{"compound": "TiTa2S6", "space_group": "P-31m, trigonal", "method": "r2SCAN+rVV10", "ρ [g cm⁻³]": 5.72, "energy relative to the most stable decomposition products [meV per atom]": 6, "E_coh [eV atom⁻¹]": 5.76, "DOS at E_F [per eV per atom]": 0.42}
{"compound": "CrMo2O8", "space_group": "C2/m, monoclinic", "method": "r2SCAN+U", "E_f [eV atom⁻¹]": -1.87}
{"compound": "V2MoO8", "space_group": "Cm, monoclinic", "method": "r2SCAN", "net magnetic moment μ [μB/atom]": 0.00}
{"compound": "KC2N3", "space_group": "P-62m", "method": "r2SCAN", "volume [Å³ per atom]": 13.4, "experimental value": "KC2N3 (P21/c): volume 15.18 Å³/atom (diffraction)"}